Calculated properties

With HSE06 hybrid DFT, we obtain for InCd₂LiSe₄ [I4̄2m] ((001) biaxial strain, ε = +3%) a calculated smallest direct gap of 1.971 eV, a hole mass (harmonic mean over directions) of 0.419 m_e, an energy relative to the unstrained cell of 5.763 meV/atom and a mean in-plane stress, positive in tension of 1.098 GPa. With r2SCAN+rVV10, we obtain for Hf2Sn3S4Se6 [P3m1] (-1.5% biaxial strain in the (0001) plane) a calculated smallest direct gap of 1.268 eV. With HSE06 hybrid DFT, we obtain for AlSiO₃ [P3̄1m] ((0001) biaxial strain, ε = +0.5%) a calculated smallest direct gap of 7.100 eV, a hole mass (harmonic mean over directions) of 0.792 m_e, an energy relative to the unstrained cell of 0.645 meV/atom and a mean in-plane stress, positive in tension of 2.183 GPa. With r2SCAN+rVV10, we obtain for TeOBr₄ [I4/m] (using the WOBr₄ cell parameters) a calculated smallest direct gap of 0.452 eV. With GW (G₀W₀@r2SCAN), we obtain for Sn₅S₂Se₂Te [R3m] ((101̄0) biaxial strain, ε = -0.8%) (remark: doubtful: the cells may differ in a second way, such as a distortion that only some of them made, so their differences needn't come from the stated change) a calculated smallest direct gap of 0.216 eV. Calculations on S [C2/c] (sheared by +1.5% between the [010] and [001] axes) with DD-RSH-CAM yield a calculated smallest direct gap of 3.537 eV. With HSE06+D3(BJ), we obtain for alpha-Bi₂SeO₅ (sheared by +1.8% between the [001] and [100] axes) a calculated smallest direct gap of 4.111 eV and a hole mass (harmonic mean over directions) of 1.880 m_e. Calculations on GaIn₇Se₄S₄ [P3m1] (-1.5% uniaxial strain parallel to [0001]) with r2SCAN+D3(BJ) yield a calculated smallest direct gap of 0.881 eV. Calculations on Al₂Sc₂B₃N₇ [Imm2] with TASK yield a calculated smallest direct gap of 2.253 eV. With TASK, we obtain for Ba₅Sb₂OTe [P4/mmm] a calculated smallest direct gap of 1.657 eV. With SCAN+rVV10, we obtain for PbSi4O9 [C2] a calculated smallest direct gap of 3.782 eV. Calculations on HfPbLa₂O₆ [R3] with LAK yield a calculated smallest direct gap of 3.607 eV. Calculations on C₁₀H₆S₂ [P1̄] with r2SCANh yield a calculated smallest direct gap of 3.349 eV. Experiment gives unstrained GeO2 (rutile, P42/mnm) a band gap of 4.68 eV. Calculations on α-cristobalite GeO2 [P41212] (-2.4% uniaxial strain along [110]) with GW (G₀W₀@PBEsol) yield a calculated smallest direct gap of 5.989 eV. Calculations on Cd₃PbS₃Se [R3m] (under an applied pressure of 4 GPa) with LAK yield a calculated smallest direct gap of 1.773 eV. With evGW@r2SCAN, we obtain for C₈H₁₀N₂ [P2₁/c] a calculated smallest direct gap of 10.62 eV. Calculations on In3Al2PSb4 [C2] (+3% biaxial strain in the (001) plane, other dimensions held) with mTASK yield a calculated smallest direct gap of 1.081 eV. Calculations on C₂₉H₂₃OP [Cc] (under an applied pressure of 1 GPa) with DD-r2SCANH yield a calculated smallest direct gap of 5.795 eV. Calculations on CsHBr₂ [I4/mcm] with DD-RSH-CAM yield a calculated smallest direct gap of 7.442 eV. Calculations on Ca3AsClBr2 [P4/mmm] with r2SCAN meta-GGA yield a calculated smallest direct gap of 2.030 eV. Calculations on CTe₂ [Pbcn] with DD-PBE0 yield a calculated smallest direct gap of 1.857 eV. Calculations on K3ClBr2 [P-3m1] with GGA-PBEsol yield a calculated smallest direct gap of 4.436 eV. With HISS, we obtain for CI₂Se₄ [Pna2₁] (under an applied pressure of 2 GPa) a calculated smallest direct gap of 2.597 eV and a hole mass (harmonic mean over directions) of 1.432 m_e. Experiment gives TaNO (C2/m) a smallest direct gap of 2.59 eV (powder, optical). Calculations on gamma-TaNO with HSE06 hybrid DFT yield a calculated smallest direct gap of 3.595 eV. Calculations on BeCaO2 [I-42d] (+1% biaxial strain in the (001) plane) with DD-PBE0 yield a calculated smallest direct gap of 7.514 eV and a median energy of the optical transitions of 12.64 eV. Experimentally, C (Fd-3m) has a smallest direct gap of 7.3 eV (ultraviolet reflectance with Kramers-Kronig analysis). Calculations on M-carbon (C) [C2/m] with r2SCAN meta-GGA yield a calculated smallest direct gap of 4.555 eV. With GW (G₀W₀@r2SCAN), we obtain for HgMg₂Se₂Te [Cm] a calculated smallest direct gap of 2.347 eV. With N12, we obtain for SnGe₃Se₂Te₂ [R3m] (-1.5% uniaxial strain parallel to [11̄00]) a calculated smallest direct gap of 0.483 eV. Experiment gives TaBiBa2O6 (R-3) a band gap of 3.2 eV (film, 40 nm, optical absorption). With vdW-DF-cx, we obtain for cubic TaBiBa₂O₆ a calculated smallest direct gap of 2.582 eV. Calculations on C₂H₁₂F₆N₆Ti [C2/m] (under an applied pressure of 8 GPa) with sX-LDA yield a calculated smallest direct gap of 3.819 eV. Calculations on CdBr₃ [C2] with RS-DDH yield a calculated smallest direct gap of 4.350 eV. Calculations on W₃MoSSe₇ [P3m1] with v2-sregTM yield a calculated smallest direct gap of 1.077 eV.